1. monoclinic YInF₄ [C2/c]: PET-MAD-S 1.6 (machine-learned potential) bulk elastic modulus 17 GPa
2. CoInSi [P21/m], +3% biaxial strain in the (010) plane, other dimensions held: DFT-LDA density of states within about 0.2 eV of the Fermi energy 0.564 states/eV per atom
3. RbZnP [P-6m2]: MS1 hole effective mass mh* harmonically averaged over directions 0.250 m0
4. trigonal NaAgPtF₆ [P312]: SevenNet-0 (machine-learned potential) ΔEf -1.6 eV atom⁻¹
5. trigonal Nb₂Os [P-3m1]: hybrid DFT (HSE06) (remark: without LO-TO splitting) highest-frequency Γ mode without LO–TO splitting 260 1/cm
6. rutile ZnF₂: PET-MAD-S 1.6 (machine-learned potential) average volume per atom 12 Å³ per atom; vs measured: volume = 11.55 Å³/atom (diffraction)
7. Y3Fe2Mg [P4/mmm]: hybrid DFT (HSE06) (remark: doubtful: it relaxed to a cell whose proportions differ from the given one's by over 8%) polycrystalline shear wave velocity 2.677 km/s, ΘD (elastic) 304.0 K
8. rhombohedral TiTa₄ [R-3m], under biaxial strain of -3.6% in the (0001) plane: HISS lowest optical-branch frequency at the BZ center (negative for an imaginary mode) 86.53 1/cm
9. InGaSe2 [P3m1]: RS-DDH computed energy band gap 1.4 eV
10. tetragonal TaCdAg [P4/nmm]: hybrid DFT (HSE06) computed energy band gap 0.0 eV
11. rhombohedral TlMnF₆ [R-3]: DFT (PBEsol) ΔEf -2.1 eV atom⁻¹
12. monoclinic Ti₄RuPtSi₄ [C2/m]: PET-MAD-S 1.6 (machine-learned potential) bulk elastic modulus 161 GPa
13. orthorhombic Hf₂Br₅Cl [Amm2]: r²SCAN+D3(BJ) ΔEf -1.8 eV atom⁻¹
14. tetragonal Y₄Pt₃Pd [P4/mmm]: PBEsol+SOC density of states within about 0.2 eV of the Fermi energy 0.570 states/eV per atom
15. hexagonal ScO [P6₃/mmc]: DFT (r2SCAN) density of states within about 0.2 eV of the Fermi energy 0.317 states/eV per atom, Drude plasma energy ħω_p averaged over directions 4.463 eV, unscreened plasma energy in the basal plane 2.937 eV, unscreened plasma frequency along c 6.520 eV, ⟨ρλ⟩ (orientational average) 13.48 10⁻¹⁶ Ω m², bulk resistivity × MFP, basal plane 32.06 10⁻¹⁶ Ω m²
16. monoclinic CsCu₂Cl₂I [P2₁/m]: hybrid DFT (HSE06) average volume per atom 31 Å³ per atom
17. tetragonal LuAsO₄ [P4/nbm]: DFT (r2SCAN) average volume per atom 11 Å³ per atom; vs measured: LuAsO4 (I41/amd): volume = 12.53 Å³/atom (diffraction)
18. tetragonal Ca₂MnO₂Cl₂ [I4/mmm]: DFT (r2SCAN) (remark: doubtful: it includes the strain energy of another functional's geometry) ΔEf -2.6 eV atom⁻¹
19. tetragonal WPtAu [I4mm]: MACE-MPA-0 (machine-learned potential) bulk elastic modulus 208 GPa
20. BaLu2As2 [I4/mmm]: hybrid DFT (HSE06) elastic modulus C33 69.27 GPa, elastic modulus C44 9.20 GPa, ν_VRH 0.305, vL (polycrystal) 2.871 km/s, polycrystalline shear wave velocity 1.521 km/s, ΘD (elastic) 163.8 K
21. triclinic Au₂P₂Se₃S [P1]: DFT (r2SCAN) (remark: doubtful: it includes the strain energy of another functional's geometry) ΔEf -0.1 eV atom⁻¹
22. LiMgAlO3 [Imm2]: DFT-LDA computed energy band gap 5.2 eV
23. RbGeAs [P3m1]: hybrid DFT (HSE06) computed Eg^dir 0.556 eV
24. monoclinic Ta₂W₂CN₃ [Pm]: DFT-LDA density of states within about 0.2 eV of the Fermi energy 0.251 states/eV per atom